First-principles data

orthorhombic MnCoSi, +1% biaxial strain in the (001) plane by PET-OMat-S (machine-learned potential) → volume per atom 12.1 Å³/atom [observed: unstrained MnCoSi (Pnma): volume 12.27 Å³/atom (diffraction)]